Simulation summary

## Ag2BrI (#123)
r²SCAN results
C33: 68.52 GPa
C44: 9.14 GPa
polycrystalline Poisson's ratio ν (Hill average): 0.377
isotropic aggregate VP: 2.954 km/s
S-wave velocity of the polycrystalline material: 1.312 km/s
Debye temperature from elastic wave velocities: 147.8 K

## Cr2Co3Ir3 (Fmmm)
PBEsol+DMFT results
largest long-lived d-shell local moment in the paramagnetic state: 0.850 Bohr magnetons
maximum instantaneous local moment of a d shell: 2.202 Bohr magnetons
quasiparticle mass enhancement factor m*/mb: 1.657

## Mn14FeAl (#38)
r²SCAN results
magnetic moment per atom: 3.40 μB per atom

## PbSnO2 (Pmmn)
mBEEF results
remark: doubtful: the gap is so narrow that the bands may be crossed or inverted
calculated direct band gap: 0.411 eV

## NiGa2P3 (Cm)
PBEsol+DMFT results
largest long-lived d-shell local moment in the paramagnetic state: 0.127 Bohr magnetons
maximum instantaneous local moment of a d shell: 1.063 Bohr magnetons
quasiparticle mass enhancement factor m*/mb: 1.166

## Cd6HgSe7 (#160)
Stillinger-Weber (force field) results
modulus of rigidity (Hill average): 29.16 GPa
E_Hill: 73.97 GPa
C11: 95.03 GPa
C12: 33.94 GPa
C13: 30.81 GPa
C33: 98.17 GPa

## Au5Al3 (#123)
MACE-MPA-0 (machine-learned potential) results
lowest optical phonon frequency at Γ (imaginary shown as negative): 24.44 cm⁻¹

## Co2Sn (#194)
PET-OMat-S (machine-learned potential) results
average volume per atom: 13.9 Å^3/atom
experiment: volume 12.62 Å³/atom (diffraction)

## HfCr2N (#65)
PBEsol+DMFT results
largest long-lived d-shell local moment in the paramagnetic state: 0.547 Bohr magnetons
maximum instantaneous local moment of a d shell: 2.125 Bohr magnetons
quasiparticle mass enhancement factor m*/mb: 1.510

## Rb2AgF5 (#123), -0.5% uniaxial strain along [100]
GGA-PBEsol results
D(E) averaged from about 0.2 eV below to about 0.2 eV above EF: 0.654 states/eV per atom
strain energy Es: -0.010 meV atom⁻¹
tension-positive uniaxial stress: -0.144 GPa

## NbHf2Se2Te4 (#156)
PET-OMat-S (machine-learned potential) results
remark: doubtful: it includes the strain energy of another functional's geometry
formation energy per atom: -0.68 eV atom⁻¹

## Co3Cu5 (#123)
GGA-PBEsol results
D(E) averaged from about 0.2 eV below to about 0.2 eV above EF: 0.866 states/eV per atom
spin polarisation in the vicinity of the Fermi level: -63.21 %
maximum local spin moment: 1.597 Bohr magnetons